| formula | space group | system | method | remark | result | observed |
|---|---|---|---|---|---|---|
| orthorhombic LaInO3 | Pnma | -2.25% uniaxial strain along [100], other dimensions held | GGA-PBEsol | without LO-TO splitting | highest zone-center phonon 619 cm⁻¹ | - |
| rubidium niobium selenide (RbNbSe3) | Cmc2_1 | (001) plane strained biaxially by -1% | r2SCANh | - | theoretical smallest direct gap 0.501 eV | - |
| L12 Ni3Co | Pm-3m | - | HSE | - | density of states within about 0.4 eV of the Fermi level 0.376 states/eV per atom; spin polarisation near the Fermi level -41.49 %; largest spin moment on one atom 2.151 μB | Ni3Co (alloy, Fm-3m): ordered moment = 1.9 μB (for Co, neutron diffuse scattering) |
| Ta-Mo compound Ta3Mo2 | I4/mmm | - | PET-OMat-S (machine-learned potential) | without LO-TO splitting | highest zone-center phonon 220 cm⁻¹ | - |
| Sr-Y-Ga compound SrYGa4 | F-43m | - | HSE | - | formation energy -0.5 eV per atom | - |
| Ti-Al compound Ti2Al3 | P4/m | - | EAM (force field) | - | bulk modulus 51 GPa | - |
| hafnium palladium silicide (HfPd2Si) | P6_3/mmc | - | GGA-PBEsol | - | phonon-limited resistivity at 300 K 37 μΩ cm | - |
| Sr4N2HBr | R-3m | - | optB88-vdW | - | electron effective mass 0.84 electron masses | - |
| Ra3Sr3S2O4 | P-1 | - | r²SCAN | doubtful: the cell and its end members may not have kept one structure | energy of mixing from RaSrS2 and RaSrO2 in the R-3m structure 105.9 meV/atom | - |
| HfZrPtTe4S2 | Cm | - | OFR2 | - | theoretical band gap 0.0 eV | - |
| Ba3B2Ti3O12 | P-62m | - | DSH | - | theoretical smallest direct gap 5.579 eV | - |
| Y2Fe4Si3Ge | Amm2 | - | r²SCAN | - | formation energy -0.4 eV per atom | - |